compound & space group & system & measured & theory & mean atomic volume [Å³ per atom] \\
\hline
Ba3Ag3Bi2Sb & #156 & - & - & HSE06 & 33.2 \\
Sr2AlOsO6 & #65 & - & - & r2SCAN & 11.6 \\
NaAlH4 & #88 & - & volume = 11.92 Å³/atom (diffraction) & PBE & 11.6 \\
CdSiAs2 & C222 & - & - & r2SCAN & 23.9 \\
Sr7Fe2O10 & #166 & - & - & r2SCAN & 15.8 \\
Zr4CoSi & #97 & - & - & r2SCAN & 19.0 \\
Nb3TeI4Cl3 & #156 & - & - & r²SCAN+rVV10 & 29.4 \\
K4Ca2Co9Ni4Sb & #140 & - & - & r2SCAN & 20.6 \\
LiCaP & #62 & - & - & r2SCAN & 19.0 \\
CsRb2Bi & #225 & - & - & r²SCAN+rVV10 & 45.0 \\
Be2MnF6 & #5 & - & - & r²SCAN+U & 12.6 \\
V4B5C & #63 & - & - & PBE & 8.3 \\
LiMgH4 & #166 & - & - & r2SCAN & 7.9 \\
Mg13TlPb5 & #156 & - & - & r2SCAN & 25.8 \\
cubic perovskite TlMnCl3 & #221 & - & - & r²SCAN+U+rVV10 & 24.8 \\
Cs2V2HF5 & Amm2 & - & - & HSE06 & 18.8 \\
MnIr(CN)3 & Cmcm & - & - & r2SCAN & 14.3 \\
ScPdSi & Pnma & - & - & r2SCAN & 16.5 \\
UCr4C4 & #87 & spin-paired calculation & - & r2SCAN & 10.4 \\
spinel ZnSc2Se4 & - & - & - & HSE06+D3 & 22.9 \\
K2PbCl6 & #14 & - & - & HSEsol & 29.4 \\
Cu3FeS8 & #10 & - & - & PBE & 16.0 \\
Ca3Bi2 & P-3m1 & - & - & r²SCANh & 35.7 \\
Mg3B2N4 & #13 & - & - & r2SCAN & 14.4 \\
TlScS2 & #160 & - & - & HSE06 & 23.4 \\
CsCuMg2Se3 & #131 & - & - & r²SCAN+rVV10 & 26.5 \\
ThCI & #12 & - & - & r²SCAN+rVV10 & 26.7 \\
LuY2H4 & #166 & - & - & r2SCAN & 14.5 \\
MnCr2V3O6(OH)6 & #1 & - & - & r2SCAN & 8.2 \\
InBr & #63 & - & volume = 32.67 Å³/atom (diffraction) & r²SCAN+rVV10 & 31.1 \\
Rb3Ir4Te8 & #10 & - & - & r2SCAN & 31.1 \\
LiRh & #221 & - & - & r2SCAN & 12.1 \\